According to DFT (PBEsol), Al$_2$AsSb (No. 38) (remark: without LO-TO splitting) has a highest Γ-point phonon frequency of 306 cm^-1.
At the SevenNet-l3i5 (machine-learned potential) level, the Mn$_3$Sb$_2$ (10$\bar{1}$1) surface (No. 166) (d$_{slab}$ = 9.0 Å) shows a surface energy σ of 0.83 J m-2.
Experimentally, bulk ScVO4 (I41/amd) has an optical gap of 3.49 eV (77 K, lowest band of the luminescence excitation spectrum). According to HISS, the scheelite scandium orthovanadate (001) surface (d$_{slab}$ = 10.5 Å) has a theoretical bandgap energy of 4.85 eV.
At the mBJ level, Cd$_3$HgSe$_2$Te$_2$ (No. 8) shows a theoretical largest gap near E$_F$ of 1.168 eV and a theoretical occupied-unoccupied gap of 1.168 eV.
According to HSE06 hybrid DFT, a neutral Au interstitial in PdAu3Al (C2/m) (30-atom cell, from the pure elements) (remark: doubtful: it includes the strain energy of another functional's geometry) has an E$_{form}$ of 2.47 eV.
Experimentally, bulk Cs2O (R-3m) has a smallest direct gap of 2.2 eV (powder, 4.2 K, optical absorption). According to DFT (PBEsol), the anti-CdCl2-type cesium monoxide (11$\bar{2}$0) surface (d$_{slab}$ = 10.3 Å) has a theoretical lowest direct band-gap energy E$_{dir}$ of 0.898 eV.
At the DFT (PBEsol) level, Ta$_5$Nb$_2$MoC$_8$ (No. 12) shows a density of states within about 0.4 eV of the Fermi energy of 0.332 states/eV per atom.
At the r2SCAN meta-GGA level, Mo substituting for V in BaV2P2 (I4/mmm) (1 in 10) shows a density of states within about 0.4 eV of the Fermi energy of 0.608 states/eV per atom.
According to MGGAC, Zr$_5$NiSb$_3$ (No. 193) has a density of states within about 0.4 eV of the Fermi energy of 0.629 states/eV per atom.
According to DFT (PBEsol), a cobalt substitutional on niobium (CoNb) in layered lithium niobite (1 out of 8) (remark: doubtful: the moment doesn't fit the electron count, so bands are partly filled on this k-mesh) has a total magnetization of the cell of 3.625 μ_B and a maximum site-projected spin moment of 2.268 μ_B.
At the PET-OMat-S (machine-learned potential) level, Sn substituting for Ga in Sr2RhGa (R3m) (1 in 7) shows a substitution energy E$_{sub}$ of 0.03 eV.
At the vdW-DF-C09 level, Fe14ZnGe (Cmmm) shows a density of states within about 0.4 eV of the Fermi energy of 0.898 states/eV per atom, a near-E$_F$ spin polarization of -8.72 % and a maximum site-projected spin moment of 2.396 μ_B.
At the TASK level, the YAgSe$_2$ (100) surface (No. 113) (d$_{slab}$ = 13.2 Å) shows an ionisation energy of 6.07 eV.
According to r2SCAN meta-GGA, a manganese substitutional on titanium (MnTi) in B11 TiAg (1 out of 16) has a density of states within about 0.4 eV of the Fermi energy of 0.535 states/eV per atom, a near-E$_F$ spin polarization of 12.72 %, a total magnetization of the cell of 4.173 μ_B and a maximum site-projected spin moment of 3.906 μ_B.
According to r2SCAN meta-GGA, Y$_2$AuCuSi$_2$ (No. 187) has a density of states within about 0.4 eV of the Fermi energy of 0.418 states/eV per atom.
At the r2SCAN+SOC level, the YZr$_4$Ru$_5$ (110) surface (No. 123) (d$_{slab}$ = 6.9 Å) (remark: doubtful: it includes the strain energy of another functional's geometry) shows a surface energy σ of 2.26 J m-2.